DFT results

wurtzite InP (P63mc), neutral In interstitial, 36-atom cell, In-rich
functional: DFT-PBE
remark: doubtful
energy of formation: 2.51 eV

SeS (P4/mmm, tetragonal), (0 0 1) facet, 16.5 Å slab
functional: vdW-DF2
DOS near E_F (about ±0.2 eV): 0.454 states/eV per atom

ZnCdC2O6 (R-3, rhombohedral), neutral zinc-on-cadmium antisite defect, 40-atom cell, μ_i = μ_i(pure element)
functional: DFT-PBE
energy of formation: -0.03 eV

β-NaFeO2-type MgSiN2, (1 0 0) facet, 7.9 Å slab
functional: PBE0@PBE
computed minimum direct energy gap: 4.277 eV
experiment: MgSiN2 (Pna21): smallest direct gap = 6.35 eV (film, optical transmittance)